Computed values

According to PBE+D3(BJ), Li8SeS3 (Pm-3m, No. 221) has a mean electron mass of 0.43 electron masses.
At the DFT (PBE) level, Sn4AuPd6Ag (P-3m1, No. 164) shows a lattice constant a of 4.624 Å and a lattice constant c of 11.55 Å.
According to DFT (PBEsol), a (110) slab of CoPtFeMn (P4mm, No. 99) (6.0 Å film) has a surface energy of 2.30 J/m².
At the DFT (LDA) level, an ultrathin sheet of Td-tungsten ditelluride (2 layers) shows a density of states within about 0.2 eV of the Fermi level of 0.203 states/eV per atom.
According to DFT (PBEsol), a (11-20) slab of CuNiCo (P3m1, No. 156) (4.9 Å film) has a mean distance to the nearest neighbour of 2.364 Å, a distance between the film's outermost nuclei of 3.666 Å and a shortest distance between two atoms of 2.330 Å.
According to DFT (PBEsol), a (010) slab of NiCoHfSi2 (C2/m, No. 12) (7.4 Å film) has a density of states within about 0.2 eV of the Fermi level of 0.948 states/eV per atom.
At the PET-MAD-S 1.6 (machine-learned potential) level, HgZn3Cd4Se8 (Cm, No. 8) shows a volume of 26.5 Å³ per atom.
At the DFT (LDA) level, Ni2RbCsCl6 (P-6m2, No. 187) shows a largest spin moment on one atom of 1.382 μB.
At the DFT (r2SCAN) level, M'-lutetium tantalate (P2/c, No. 13) shows a volume of 12.0 Å³ per atom. When it is measured, the volume is 11.92 Å³/atom (diffraction).
According to DFT (PBE), a (001) slab of Ni2GeSi (P21, No. 4) (4.6 Å film) has a work function of 4.62 eV.
According to DFT (PBE), a (0001)-cut slab of lithium (about 10 Å thick, with Au for the outermost Li) has a work function of 4.59 eV.
At the DFT (PBEsol) level, a Sn-on-Hf substitution in Hf2CN (R-3m, No. 166) (12.5% Sn) shows a density of states within about 0.4 eV of the Fermi level of 0.278 states/eV per atom.
According to DFT (PBE), a neutral Ge vacancy in SrCaGe (Pnma) (24-atom cell) has a mean outward shift of the defect site's first shell of neighbours of 0.048 Å and a largest shift of a host atom of 0.150 Å.
According to MACE-MPA-0 (machine-learned potential), Ti3GeAs4O2 (P1, No. 1) (remark: doubtful) has a volume of 22.2 Å³ per atom.
At the DFT (PBE) level, a neutral native Ge interstitial in GST (Cm, No. 8) (36-atom cell) shows a largest shift of a host atom of 0.228 Å.
According to DFT (PBEsol), AlGa2In2Sb5 (C2, No. 5) has a calculated gap between filled and empty levels of 0.000 eV.
According to DFT (r2SCAN), a Zr-on-Nb substitution (site 1 of 2) in NbSiC2 (P3m1, No. 156) (1 in 8) has a density of states within about 0.4 eV of the Fermi level of 0.297 states/eV per atom.
According to PET-OMAD-S+D3(BJ) (machine-learned potential), a sheet of SbOBr (P4/nmm) (1 layer) has a cleavage energy of 0.51 J/m².
At the PBE+D3(BJ) level, a (11-20) slab of GaInNAs (P3m1, No. 156) (3.7 Å film) shows an electron affinity of 3.22 eV.
According to DFT (PBEsol), a neutral Co antisite on the Ni site in NiCoSi4 (R-3m, No. 166) (24-atom cell) has a density of states within about 0.4 eV of the Fermi level of 0.230 states/eV per atom.
According to DFT (PBE), a (10-10)-cut slab of CrPdSb2 (about 7 Å thick, with P for the outermost Sb) has a net moment of 0.64 μB per atom.
According to DFT (PBE), the (110) surface of MgCd2ZnS2O2 (Amm2) (5.2 Å film) has an electron affinity of 4.12 eV.
At the DFT (PBE) level, a neutral F interstitial in half-Heusler titanium cobalt antimonide (24-atom cell) shows a net spin moment of the cell of 1 μB and a largest spin moment on one atom of 0.576 μB.
According to DFT (PBEsol), a neutral As antisite on the Al site (next to 4 As) in Al3PAs2 (I-4m2, No. 119) (30-atom cell, from the pure elements) (remark: doubtful: it includes the strain energy of another functional's geometry) has a defect formation energy of 2.30 eV.
At the PW91 level, platinum (Fm-3m, No. 225) (remark: doubtful) shows a density of states within about 0.4 eV of the Fermi level of 1.503 states/eV per atom.
According to PBE+D3(BJ), a neutral Nb vacancy in NbWS2Se2 (P-6m2) (24-atom cell, from the pure elements) has a defect formation energy of 3.95 eV.
At the DFT (PBEsol) level, the (100) surface of Ni2Cu5 (C2/m) (4.1 Å film) (remark: doubtful) shows a density of states within about 0.2 eV of the Fermi level of 0.842 states/eV per atom.
At the hybrid DFT (HSE06) level, a (10-10) slab of w-boron nitride (11.0 Å film) shows an ionization potential of 7.28 eV.
At the DFT (LDA) level, a P-on-As substitution in GaInAsSb (P3m1, No. 156) (1 in 9) shows a density of states within about 0.4 eV of the Fermi level of 0.147 states/eV per atom.
According to DFT (PBE), a (11-20) slab of AlGaInAs3 (P3m1, No. 156) (8.3 Å film) has a surface energy of 0.51 J/m².
At the DFT (PBE) level, Pt3CaO4 (Pm-3n, No. 223) shows a volume of 12.5 Å³ per atom.
At the DFT (PBE) level, a (001) slab of Ni3Pt2 (C2/m, No. 12) (8.4 Å film) shows a mean distance to the nearest neighbour of 2.519 Å, a distance between the film's outermost nuclei of 7.219 Å and a shortest distance between two atoms of 2.497 Å.